First-principles data

LaAu9Zn3 (C2/m) was studied in r²SCAN, where its calculated band gap equals 0.00 eV.
monoclinic lithium tin sulfide Li2SnS3 (C2/c) was studied in HSE06, where its calculated band gap equals 2.32 eV. Experiment gives it a band gap of 2.38 eV.